Simulation summary

With r2SCAN+U, we obtain for Tl2Ba3Fe3O12 [P1] a V/N of 13.8 Å3/atom.

Calculations on Li4Ni3F12 [R-3] with r2SCAN+U yield a V/N of 9.9 Å3/atom.

With DFT-r2SCAN, we obtain for ZrCuSiP [P4/nmm] a V/N of 15.2 Å3/atom.

Calculations on RbSc(SO4)2 [P-3] with DFT-PBE yield a V/N of 16.3 Å3/atom.

With DFT-r2SCAN, we obtain for LiCoGa2 [Fm-3m] a V/N of 12.2 Å3/atom.

Experiment gives CsCrBr3 (P63mc) a volume of 32.44 Å³/atom (diffraction). With r2SCAN+rVV10, we obtain for CsCrBr3 [C2/c] a V/N of 31.3 Å3/atom.

Calculations on YCo4Ge2 [P42/mnm] with DFT-r2SCAN yield a V/N of 14.1 Å3/atom.

With r2SCAN+rVV10, we obtain for Ba2CdBeTe4 [I-42m] a V/N of 31.4 Å3/atom.

With DFT-r2SCAN, we obtain for EuAu2P2 [I4/mmm] a V/N of 19.4 Å3/atom.

With r2SCAN+U, we obtain for BaSr2Mn3O9 [P4/mmm] a V/N of 11.3 Å3/atom.

Calculations on Na2(N3)F [C2/m] with DFT-r2SCAN yield a V/N of 13.0 Å3/atom.

Calculations on MnRhO3 [R-3] with r2SCAN+U yield a V/N of 10.6 Å3/atom.

Calculations on Li4SiTe4 [I-42m] with DFT-r2SCAN yield a V/N of 28.8 Å3/atom.

As measured, Tl2Cr2O7 (P-1) has a volume of 16.72 Å³/atom (diffraction). With r2SCAN+U, we obtain for Tl2Cr2O7 [I41/a] a V/N of 11.3 Å3/atom.

Calculations on KVH3 [Pm-3m] with DFT-PBE yield a V/N of 11.8 Å3/atom.

Calculations on Pb2CoTiO6 [I4mm] with r2SCAN+U yield a V/N of 13.4 Å3/atom.

Calculations on HfAuAl [P4122] with DFT-r2SCAN yield a V/N of 17.6 Å3/atom.

Calculations on Li2LuCuCl6 [P-31c] with DFT-r2SCAN yield a V/N of 21.1 Å3/atom.

Calculations on ZrVSe4 [P2/m] with DFT-r2SCAN yield a V/N of 24.1 Å3/atom.

Calculations on NaLi4BaSb3 [P4/mmm] with r2SCAN+rVV10 yield a V/N of 23.7 Å3/atom.

Calculations on C2HN3 [Cmc21] with DFT-r2SCAN yield a V/N of 5.8 Å3/atom.

Calculations on BaLaAgTe3 [Cmcm] with r2SCAN+rVV10 yield a V/N of 34.1 Å3/atom.

Calculations on Cs2BeSiO4 [Cm] with r2SCAN+rVV10 yield a V/N of 17.8 Å3/atom.

Calculations on CsBeTaO4 [F-43m] with DFT-r2SCAN yield a V/N of 18.5 Å3/atom.

Calculations on KCuZnTe2 [I-4m2] with DFT-r2SCAN yield a V/N of 27.3 Å3/atom.

Calculations on K4La7Cl25 [P21/m] with DFT-r2SCAN yield a V/N of 26.9 Å3/atom.

Calculations on GdTeBr [Pmmn] with r2SCAN+D3 yield a V/N of 35.5 Å3/atom.

Calculations on K2Ag3Mn3Te6 [Imm2] with r2SCAN+rVV10 yield a V/N of 30.7 Å3/atom.

Calculations on LaMnFeSi2 [I-4m2] with DFT-r2SCAN yield a V/N of 17.5 Å3/atom.

With r2SCAN+U, we obtain for Mn2FeF6 [P-1] a V/N of 12.8 Å3/atom.

With DFT-HSE06, we obtain for Tl2HfF6 [P-3m1] a V/N of 18.5 Å3/atom.

Calculations on MoAl [P4/nmm] with DFT-r2SCAN yield a V/N of 15.3 Å3/atom.